Computed values

silver subfluoride (Ag2F) by r²SCAN => c-axis resistivity–mean free path product 100.5 10⁻¹⁶ Ω m²
YScGaN3 [P3m1, No. 156], (0001) biaxial strain, ε = -2.25% by LDA => average electron effective mass 0.34 m_0
YAl2Si2 [P-3m1, No. 164] by LDA => DOS within ~0.2 eV of EF 0.323 states/eV per atom
HgZnS2 [R3m, No. 160] by LDA => cell volume per atom 21.4 Å3/atom
hexagonal cadmium selenide, at 3 gigapascals by GGA-PBEsol => average electron effective mass 0.06 m_0 [expt.: CdSe (wurtzite, P63mc) at ambient pressure: electron mass = 0.13 m_e (300 K)]
sodium indate [R-3m, No. 166], (0001) biaxial strain, ε = +2.4% by GGA-PBEsol => G_VRH 53.72 GPa, modulus of elasticity (Hill average) 133.2 GPa, C11 194.8 GPa, C12 61.82 GPa, C13 37.96 GPa
NbCo2Ga [P4/mmm, No. 123] by GGA-PBE => calculated VBM–CBM gap 0.00 eV
B1 barium selenide, (001) in-plane biaxial strain of +1%, no out-of-plane cell relaxation by PET-MAD-S 1.6 (machine-learned potential) => strain energy per atom 2.348 meV per atom, average in-plane stress (σxx + σyy)/2 (tensile > 0) 0.983 GPa
tungsten diselenide [R3m, No. 160], lattice fixed to that of WS2 by HSE06@PBE => calculated VBM–CBM gap 1.05 eV [expt.: unstrained WSe2 (2H): band gap = 1.2 eV (bulk)]
hcp ruthenium [P6_3/mmc, No. 194] by GGA-PBEsol => C13 191.6 GPa, C33 720.1 GPa, C44 209.4 GPa, Hill-averaged Poisson ratio 0.240, polycrystalline longitudinal elastic wave velocity vl 7.150 km s⁻¹, speed of sound (shear waves, polycrystal) 4.182 km s⁻¹ [expt.: C13 = 168.2 GPa (hcp, single crystal, 298 K), C33 = 624.2 GPa (hcp), C44 = 189.1 GPa, Poisson's ratio = 0.251 (hcp), longitudinal speed of sound = 6530 m/s (hcp, 293 K), transverse speed of sound = 3668 m/s (polycrystal, 293 K)]
GePdSi [P4/nmm, No. 129] by optB88-vdW => calculated VBM–CBM gap 0.00 eV
rock-salt calcium oxide [Fm-3m, No. 225], uniaxially strained by +1.6% along [111], zero transverse strain by GW (G₀W₀@PBE) => calculated VBM–CBM gap 5.93 eV [expt.: unstrained CaO (Fm-3m): band gap = 6.9 eV (direct, optical)]
Ca2TeSe [P4/mmm] by LDA => cell volume per atom 27.4 Å3/atom
KS3Br [R3m, No. 160] by r²SCAN (remark: doubtful) => enthalpy of formation -0.41 eV per atom
Sc2InYN4 [Cmmm, No. 65] by PET-OMat-S (machine-learned potential) => incompressibility 168 GPa
Zn2STe [P3m1, No. 156] by Stillinger-Weber (force field) => cell volume per atom 24.3 Å3/atom
HfZrGeSi [P4/mmm, No. 123] by r²SCAN => DOS within ~0.2 eV of EF 0.209 states/eV per atom, ⟨vF⟩ 4.530 10⁵ m/s, G_VRH 53.54 GPa, modulus of elasticity (Hill average) 139.7 GPa, C11 187.2 GPa, C12 126.8 GPa
L12 AuCu3 [Pm-3m], at 4 GPa by SCAN => DOS within ~0.2 eV of EF 0.259 states/eV per atom
Hf2NbCN2 [P3m1, No. 156] by PET-OMAD-S (machine-learned potential) => enthalpy of formation -1.50 eV per atom
titanium aluminide [Pnma, No. 62] by SevenNet-0 (machine-learned potential) => enthalpy of formation -0.38 eV per atom [expt.: TiAl (P4/mmm): formation enthalpy = -74.5 kJ/mol, or -0.386 eV/atom]
oldhamite (calcium sulfide), at 3 gigapascals by GGA-PBE => direction-averaged hole mass mh (harmonic mean) 0.489 m_0, G_VRH 43.73 GPa, modulus of elasticity (Hill average) 108.4 GPa, C11 153.5 GPa, C12 27.07 GPa
zinc-blende GaP [F-43m], at 2 GPa by PET-OMAD-S (machine-learned potential) => cell volume per atom 19.6 Å3/atom [expt.: GaP (F-43m) at ambient pressure: volume = 20.24 Å³/atom (diffraction)]
rubidium [Im-3m, No. 229], at 4.5 gigapascals by GGA-PBEsol => lattice parameter along the a axis 4.616 Å, ρ 2.886 g/cm^3, avg. NN distance rNN 3.998 Å, minimum distance from Rb to its nearest neighbors 3.998 Å, distance from rubidium to the furthest atom in its first coordination sphere 3.998 Å, dilatation ΔV/V -42.93 % [expt.: Rb (bcc, Im-3m) at ambient pressure: a = 5.7 Å; Rb (cubic, Im-3m) at ambient pressure: density = 1.53 g/cm³]
NaMgGe [P4/nmm, No. 129] by PET-OMat-S (machine-learned potential) (remark: doubtful: the cell is unstable against strain in DFT) => C11 30.92 GPa, C12 37.84 GPa, C13 19.12 GPa, C33 50.98 GPa, C44 18.22 GPa
half-Heusler NbRuSb by PET-OMAD-S (machine-learned potential) => cell volume per atom 19.1 Å3/atom
W2CSi [P-6m2, No. 187] by r²SCAN => incompressibility 298 GPa
cuprite (cuprous oxide), uniaxial strain ε = +0.5% along [001] by r²SCAN => cell volume per atom 12.9 Å3/atom [expt.: unstrained Cu2O (Pn-3m): volume = 12.97 Å³/atom (diffraction)]
2H-YCuO2 [P63/mmc] by GGA-PBEsol => incompressibility 127 GPa
CaScGeH [P-6m2, No. 187] by PET-OMAD-S (machine-learned potential) => incompressibility 56 GPa
α-germanium telluride [R3m, No. 160], (0001) biaxial strain, ε = +2% by r²SCAN => lattice parameter along the a axis 4.271 Å, cell length c 10.81 Å, ρ 5.842 g/cm^3, avg. NN distance rNN 2.844 Å, minimum distance from Te to its nearest neighbors 2.844 Å, distance from tellurium to the furthest atom in its first coordination sphere 3.295 Å [expt.: unstrained GeTe (R3m): a = 4.163 Å (powder X-ray diffraction), density = 6.14 g/cm³]
rock-salt scandium monosulfide [Fm-3m, No. 225], at 2 gigapascals by PW91 => cell volume per atom 17.4 Å3/atom [expt.: ScS (Fm-3m) at ambient pressure: volume = 17.23 Å³/atom (diffraction)]
SiGe [P-3m1, No. 164], (0001) biaxial strain, ε = +2% by r²SCAN => strain along the (0001) plane normal -0.484 %